Computed values

Compound	Symmetry	Method	Mean atomic volume [Å^3/atom]	measured
3C-SiC	F-43m	rSCAN	10.3	volume 10.35 Å³/atom (diffraction)